Computed values

triclinic Hf<sub>8</sub>C<sub>3</sub>N<sub>3</sub> (space group #2), neutral point defect V<sub>Hf</sub> (site 2 of 5), 28-atom cell, from the pure elements by MS1 (remark: doubtful: it includes the strain energy of another functional's geometry) -> energy of formation 3.3 eV
trigonal Ta<sub>2</sub>CrSe<sub>4</sub>Te<sub>2</sub> (space group #156) by rVV10 (remark: not the ground state; doubtful) -> unit cell dimension a 3.503 angstrom, c-axis length 20.48 angstrom
tetragonal Ni<sub>4</sub>AuGa<sub>3</sub> (space group #123), neutral point defect Ni<sub>Ga</sub> (site 2 of 3), 32-atom cell, from the pure elements by HSE06 (remark: doubtful: it includes the strain energy of another functional's geometry) -> energy of formation 1.5 eV
langasite-type Ba<sub>3</sub>Ga<sub>3</sub>Si<sub>2</sub>NbO<sub>14</sub>, point defect Y<sub>Ba</sub>, 1 in 6 by r2SCAN+D3(BJ)-ATM -> calculated largest spacing between adjacent energy levels near the Fermi level 4.186 eV, calculated HOMO-LUMO gap 0.000 eV
Ta5Ti6NbAl12 (space group I4/mmm) by PBEsol -> ΔH<sub>f</sub> -0.3 eV atom⁻¹
rhombohedral ordered Na<sub>0.8</sub>Li<sub>0.2</sub>I (space group #166), neutral point defect V<sub>I</sub> (site 3 of 3), 30-atom cell, from the pure elements by r²SCAN -> energy of formation 4.0 eV
trigonal Rh<sub>2</sub>Pt<sub>7</sub> (space group #162), point defect Ni<sub>Pt</sub> (next to 6 Pt and 6 Rh), 1 in 21 by PBEsol (remark: doubtful) -> electronic DOS in a window of about ±0.4 eV centered on the Fermi energy 1.567 states/eV per atom, total spin magnetic moment of the cell 2.349 μ_B
orthorhombic Ag<sub>2</sub>CdSiS<sub>2</sub>Se<sub>2</sub> (space group #42), (110) face, 14.1 Å film by PBEsol+D3 (remark: doubtful: it includes the strain energy of another functional's geometry) -> surface energy σ 0.9 J/m2
rhombohedral Ir<sub>4</sub>Bi<sub>3</sub>AsS<sub>4</sub> (space group #146) by r²SCAN -> S-wave velocity of the polycrystalline material 2.705 km/s, Debye temperature derived from elastic moduli 335.3 K
orthorhombic ordered Ge<sub>0.9375</sub>Si<sub>0.0625</sub> (space group #42), point defect Al<sub>Ge</sub> (site 4 of 5), 1 in 30 by r²SCAN -> ΔE<sub>sub</sub> 0.3 eV
tetragonal Mg<sub>2</sub>Pd<sub>5</sub>PtB (space group #107) by optB86b-vdW (remark: doubtful: it includes the strain energy of another functional's geometry) -> ΔH<sub>f</sub> -0.6 eV atom⁻¹
monoclinic Y<sub>6</sub>SiS<sub>5</sub> (space group #12), point defect Se<sub>S</sub> (site 2 of 3), 20% Se by r²SCAN -> electronic DOS in a window of about ±0.4 eV centered on the Fermi energy 0.365 states/eV per atom
Ca2AlBiO6 (space group P21/c), (010) surface, 5.6 Å film by HSE06 -> calculated band gap E<sub>g</sub> 2.5 eV
monoclinic Ca<sub>3</sub>LaPt<sub>2</sub>Si<sub>2</sub> (space group #6) by PBEsol -> ΔH<sub>f</sub> -0.8 eV atom⁻¹
orthorhombic Ag<sub>3</sub>Sn (space group #44) by r²SCAN -> ΔH<sub>f</sub> 0.1 eV atom⁻¹; vs lab value: Ag3Sn (Pmmn): formation enthalpy = -18.76 kJ/mol (298.15 K, solid-state EMF at 327-427 K)
monoclinic Zn<sub>7</sub>S<sub>6</sub>Se (space group #8), neutral point defect V<sub>Zn</sub> (site 3 of 7), 28-atom cell, from the pure elements by PET-OMAD-S (machine-learned potential) -> energy of formation 4.1 eV